ZnPt2SrGe, (100)-oriented film, about 9 Å thick (on the ordered crystal's own axes), with Pd for the outermost Pt
functional: DFT (PBEsol)
remark: doubtful
density of states within about 0.2 eV of the Fermi level: 0.465 states/eV per atom

Pt7ZrGe2 (Fmmm), Fe-on-Pt substitution (10-fold site), 1 in 21
functional: DFT (PBEsol)
substitution energy: 1.01 eV

(11-20)-oriented ZrTi2CrN4 surface (R3m), 6.1 Å film
functional: r2SCAN meta-GGA
density of states within about 0.2 eV of the Fermi level: 0.308 states/eV per atom
spin polarisation near the Fermi level: -2.54 %
largest spin moment on one atom: 3.150 μB

Cr3Ge (Pm-3n)
functional: SG4
density of states within about 0.4 eV of the Fermi level: 0.764 states/eV per atom

AuPd3La2As4 (C222), Y-on-La substitution, 1 in 6
functional: r2SCAN meta-GGA
density of states within about 0.4 eV of the Fermi level: 0.351 states/eV per atom

(001)-oriented Al2ZnAu8 surface (P-1), 13.2 Å film
functional: HSE06 hybrid DFT
work function: 4.92 eV

pseudo-hollandite Cr5TlS8, neutral vacancy on the Cr sublattice (site 2 of 3), 28-atom cell
functional: DFT-LDA
remark: not the ground state
net spin moment of the cell: 24 μB
largest spin moment on one atom: 3.128 μB

(001)-oriented Zn6NbTi5 surface (Immm), 5.9 Å film
functional: PBEsol+DMFT
largest lasting moment of a d shell in the paramagnet: 0.862 μB
largest instantaneous moment of a d shell: 1.927 μB
mass enhancement of the quasiparticles: 1.502

(100)-oriented Cu2MgSiSe4 surface (I-42m), 11.3 Å film
functional: DFT (PBEsol)
electron affinity: 4.64 eV

ordered AgAl0.5Ga0.5S0.5Se1.5 (P1)
functional: DFT (PBEsol)
volume: 23.2 Å³/atom

ordered CdSn0.5Si0.5O3 (R3)
functional: HSE06 hybrid DFT
computed widest gap near the Fermi level: 3.356 eV
computed gap between filled and empty levels: 3.356 eV

(110)-oriented Cu7Ag2 surface (I4/mmm), 3.9 Å film
functional: r2SCAN+SOC
work function: 4.66 eV

ordered Cd0.6Hg0.4Se0.4Te0.6 (Cm), Zn-on-Cd substitution (next to 4 Te), 1 in 9
functional: M08-SO
computed widest gap near the Fermi level: 2.422 eV
computed gap between filled and empty levels: 2.422 eV

CuMgO2 (Cmme), Ag-on-Cu substitution, 1 in 8
functional: r2SCAN meta-GGA
density of states within about 0.4 eV of the Fermi level: 0.275 states/eV per atom

(110)-oriented Cu2ScMg surface (Fm-3m), 6.7 Å film
functional: TM
density of states within about 0.2 eV of the Fermi level: 0.715 states/eV per atom

AuIr3Ca2Ge4 (P-4m2), neutral vacancy on the Ca sublattice, 40-atom cell, from the pure elements
functional: DFT-LDA
remark: doubtful: it includes the strain energy of another functional's geometry
formation energy: 4.29 eV

(110)-oriented fcc zirconium surface, 7.9 Å film
functional: PBEsol+SOC
surface energy: 1.82 J/m2
measured: Zr (α (hcp), P63/mmc): mean surface energy 1.9 J/m²

lanthanum(III) tungstate (C2/c), Cd-on-La substitution, 1 in 4
functional: vdW-DF2
net spin moment of the cell: 1 μB
largest spin moment on one atom: 0.563 μB

La2Ga2Sn (P4/mbm)
functional: r2SCAN meta-GGA
density of states within about 0.4 eV of the Fermi level: 0.526 states/eV per atom

(10-10)-oriented In3Rh2Sc3 surface (P-62m), 6.4 Å film
functional: r2SCAN meta-GGA
mean distance to the nearest neighbour: 2.673 Å
distance between the film's outermost nuclei: 5.083 Å
shortest distance between two atoms: 2.575 Å

GaAu5Sc6 (C2/m), neutral N at an interstitial site, 36-atom cell, from the pure elements
functional: DFT (PBEsol)
formation energy: -1.59 eV

orthorhombic calcium zirconate (Pnma), P-on-O substitution (4-fold site), 1 in 24
functional: DFT (PBEsol)
net spin moment of the cell: 1 μB
largest spin moment on one atom: 0.311 μB

MgZrRh (Pnma), (010) surface, 9.4 Å film
functional: HSE06 hybrid DFT
remark: doubtful: it includes the strain energy of another functional's geometry
surface energy: 1.40 J/m2

RhPd4Zn5 (P4/mmm), Ga substituting for Zn (site 1 of 3), 1 in 20
functional: DFT (PBEsol)
density of states within about 0.4 eV of the Fermi level: 0.291 states/eV per atom

Ni7Ca3Si2 (C2/m), La-on-Ca substitution (16-fold site), 1 in 9
functional: r2SCAN meta-GGA
density of states within about 0.4 eV of the Fermi level: 0.529 states/eV per atom

Ag8Si (C2/m)
functional: DFT-LDA
remark: doubtful
density of states within about 0.4 eV of the Fermi level: 0.272 states/eV per atom

Au3Yb7 (P6_3mc), Zr-on-Yb substitution (site 1 of 3), 1 in 28
functional: AM05
remark: doubtful: it includes the strain energy of another functional's geometry
substitution energy: 1.51 eV

(10-10)-oriented CdPb2STe2 surface (P-3m1), 11.3 Å film
functional: DFT (PBEsol)
electron affinity: 4.32 eV

Bi2RuNaO6 (R3), neutral Na self-interstitial, 30-atom cell
functional: r2SCAN meta-GGA
largest shift of a host atom: 0.495 Å

Bi2TeSe2 (Cm)
functional: r2SCAN+rVV10
computed band gap: 0.44 eV
measured: Bi2TeSe2 (alloy, R-3m): band gap 0.25 eV (ARPES at 10-80 K)

ZnSnO2 (P-1), neutral vacancy on the Zn sublattice (site 1 of 2), 32-atom cell
functional: HSE06 hybrid DFT
mean outward shift of the defect site's first shell of neighbours: 0.294 Å
largest shift of a host atom: 0.837 Å

GaIrBaO6 (P312)
functional: DFT (PBEsol)
formation energy: -1.52 eV/atom